Sc4Ru3Si (space group P4/mmm) was studied in r²SCAN, where its g(EF) equals 0.50 per eV per atom. Within r2SCAN+U+rVV10, KTiVCl6 (space group C2/c) is found to have a magnetic moment of 0.00 μB per atom. Within r2SCAN+U shifted to the HSE06 gap, AgZnCo2F8 (space group Cmmm, orthorhombic) is found to have a long-wavelength refractive index of 1.92, an ε_inf of 3.70, a n(589 nm) of 1.72, a zero-frequency electronic birefringence Δn(0) of 0.199, a birefringence value (Δn) at λ = 589 nm of 1.065 and an optical absorption edge at 1 μm⁻¹ (direct transitions only) of 1.25 eV. Within r2SCAN shifted to the HSE06 gap, Ac2RuO5 (space group I4/m, tetragonal) is found to have a refractive index perpendicular to the c axis at 589 nm of 2.46 and a refractive index at 589 nm for light polarized along c of 2.74. Mg2NiAl3 (space group P6_3/mmc, hexagonal) was studied in r²SCAN, where its mean atomic volume equals 16.2 A^3/atom. Within r²SCAN, PdAuGa2 (space group P21/m) is found to have an unscreened plasma energy of the conduction electrons of 6.35 eV, a minimum principal-axis bare plasma energy ħω_p,min of 6.04 eV, a lowest volume plasmon energy Ep of 14.56 eV, a localised surface plasmon Q factor (−ε1/ε2) for 633 nm light of 0.41, an opaque-surface solar absorptance α_sol of 32 % and a visible transmittance T_vis at a film thickness of 10 nm of 18 %. DyY3V4O16 (space group C222) was studied in r²SCAN, where its energy separation between the two highest valence bands equals 0.03 eV. ZnIn2Ga9 (space group P4/mmm, tetragonal) was studied in r²SCAN, where its bare plasma frequency ωpl equals 8.29 eV, its root-mean-square Fermi velocity equals 11.6 ×10⁵ m/s, its λ × ρ0 equals 8.79 ×10⁻¹⁶ Ω m², its minimum plasma frequency equals 5.64 eV, its ωp,max equals 9.34 eV and its best-axis ρλ equals 7.10 ×10⁻¹⁶ Ω m². Mn6Ge5 (space group C2/m, monoclinic) was studied in r²SCAN, where its magnetic moment equals 0.15 μB per atom. Within r2SCAN+U+rVV10, Cs3TiCl6 (space group C2/c, monoclinic) is found to have a Pugh's ratio B/G of 2.32, a compressional wave velocity of 3.01 km s⁻¹, a transverse wave speed cT of 1.57 km s⁻¹, an average acoustic velocity of 1.76 km s⁻¹, a Debye characteristic temperature of 165 K and a minimum lattice thermal conductivity κ_min of 0.34 W/(m K). Within r2SCAN+rVV10, ScPSe2S2 (space group P-1) is found to have a Sc 3d electron count per atom (filled states) of 1.6, an occupied Sc 3d band center relative to the valence band maximum of -2.31 eV, a P 3p electron count per atom (filled states) of 2.9, a Se 4p electron count per atom (filled states) of 4.5, an occupied Se 4p band center relative to the valence band maximum of -2.26 eV and a S 3p electron count per atom (filled states) of 4.5. Sc5TiRh6 (space group Cmmm) was studied in r²SCAN, where its nearest-neighbour Ti–Rh distance equals 2.70 Å and its nearest-neighbour Sc–Rh distance equals 2.73 Å. YCrC2 (space group P63/mmc) was studied in r²SCAN, where its Y 4d partial density of states at the Fermi level per eV per Y atom equals 0.40, its Cr 3d partial density of states at the Fermi level per eV per Cr atom equals 0.88 and its C 2p partial density of states at the Fermi level per eV per C atom equals 0.099. Within r²SCAN, La3Al (space group Pm-3m) is found to have a shear modulus G of 19.0 GPa, an elastic modulus of 49.1 GPa, a Poisson coefficient of 0.29, a theoretical density of 5.95 g cm⁻³, a bulk modulus of elasticity of 39.4 GPa and an elastic anisotropy (universal index) of 0.38. Measurements on it find a density of 5.576 g/cm³ (cubic, X-ray density). LiAcOsH6 (space group P-6m2) was studied in HSE, where its calculated band-gap energy equals 0.90 eV. Within r²SCAN, TiV4Al (space group Cmmm, orthorhombic) (remark: metallic, and in good metals electrons carry most of the heat) is found to have a Pugh's ratio B/G of 1.77, a compressional wave velocity of 6.54 km s⁻¹, a transverse wave speed cT of 3.71 km s⁻¹, an average acoustic velocity of 4.13 km s⁻¹, a Debye characteristic temperature of 500 K and a minimum lattice thermal conductivity κ_min of 1.3 W/(m K). HfNi5P (space group P4/mmm, tetragonal) was studied in r²SCAN, where its unscreened plasma energy of the conduction electrons equals 2.68 eV, its minimum principal-axis bare plasma energy ħω_p,min equals 2.58 eV, its lowest volume plasmon energy Ep equals 18.32 eV, its opaque-surface solar absorptance α_sol equals 43 %, its visible transmittance T_vis at a film thickness of 10 nm equals 16 % and its width of the photon-energy range with hyperbolic dispersion equals 0.00 eV. Within r²SCAN, Fe3Zn2 (space group P-1, triclinic) is found to have a g(EF) of 0.43 per eV per atom. Fe5Pt4 (space group I4/mmm, tetragonal) was studied in r²SCAN, where its nearest-neighbour Fe–Pt distance equals 2.62 Å. Within r2SCAN+rVV10, Ba6AuSe2I3 (space group C2/m, monoclinic) is found to have a Ba 5p electron count per atom (filled states) of 6.0, a Ba 5p-band center vs. EF (occupied states) of -14.82 eV, an Au 5d electron count per atom (filled states) of 9.8, an Au 5d-band center vs. EF (occupied states) of -4.71 eV, a Se 4p electron count per atom (filled states) of 5.4 and a Se 4p-band center vs. EF (occupied states) of -3.76 eV. Ba3Ga2N4 (space group C2/c, monoclinic) was studied in r²SCAN, where its Vzz(Ga) equals -2.17 ×10²¹ V/m², its EFG asymmetry (Ga) equals 0.82, its absolute value of eQV_zz/h at the gallium nucleus equals 8.99 MHz and its maximum gallium nuclear quadrupole resonance (NQR) frequency equals 4.97 MHz. Within r²SCAN, BaGe2 (space group P-3m1) is found to have a mean atomic volume of 27.9 A^3/atom. Measurements on BaGe2 (I41/amd) find a volume of 27.93 Å³/atom (diffraction). KTl2Br4 (space group P2/m, monoclinic) was studied in r2SCAN+rVV10, where its electron band mass equals 2.50 m_e. Within r²SCAN, KEuCr2O8 (space group C2/m, monoclinic) is found to have a magnetic moment of 0.50 μB per atom.